First-principles data

formula	symmetry	system	theory	remark	maximum zone-center phonon frequency (no LO-TO splitting) [cm^-1]	measured
SnSiO4	F-43m	-	PBEsol	without LO-TO splitting	1082	-
BO2N	-	ultrathin sheet, ΔL/L0 = +1% along the in-plane direction orthogonal to a shortest lattice vector, other dimensions clamped	SevenNet-0 (machine-learned potential)	without LO-TO splitting	1039	-
rock-salt aluminum nitride	-	+2% axial strain along [111] at fixed cross-section	SevenNet-l3i5 (machine-learned potential)	without LO-TO splitting	359	AlN (F-43m): highest zone-centre phonon 646 cm⁻¹ (film, infrared spectroscopic ellipsometry)
Hg4SSe3	Cm	-	Stillinger-Weber (force field)	without LO-TO splitting	331	-
Tl2CdGeTe4	I-42m	-1% uniaxial strain along [001]	PET-MAD-S 1.6 (machine-learned potential)	without LO-TO splitting	218	-
TbN (terbium mononitride)	Fm-3m	-	PBE	without LO-TO splitting	249	-
SiGe5N8	Pm	-	PBEsol	without LO-TO splitting	936	-
CoMg5O6	P3m1	-	CHGNet 0.3.0 (machine-learned potential)	without LO-TO splitting	549	-
alpha-silicon nitride	-	-0.5% biaxial strain parallel to (10-10)	PBEsol	without LO-TO splitting	1022	unstrained Si3N4 (P31c): highest zone-centre phonon 1034 cm⁻¹ (powder, Raman spectroscopy at room temperature)
hcp osmium	-	-	r²SCAN	without LO-TO splitting	219	-
CuAgCl2	P-4m2	-	GFN1-xTB (tight binding)	doubtful: it relaxed to a cell whose proportions differ from the given one's by over 8%; without LO-TO splitting	239	-
fluorite-type nickel disilicide	-	(001)-plane biaxial strain: +1.5%, cell clamped out of plane	GFN1-xTB (tight binding)	without LO-TO splitting	176	-
SnZnO2	P4mm	-	PBE+D3(BJ)	without LO-TO splitting	518	-
InAlN2	R3m	external pressure of 6 GPa	PBEsol	without LO-TO splitting	752	-
Pd4Ni2Ge3	Amm2	-	PET-OMat-S (machine-learned potential)	without LO-TO splitting	258	-
WNb	Pm-3m	external pressure of 8 GPa	PBE	without LO-TO splitting	241	-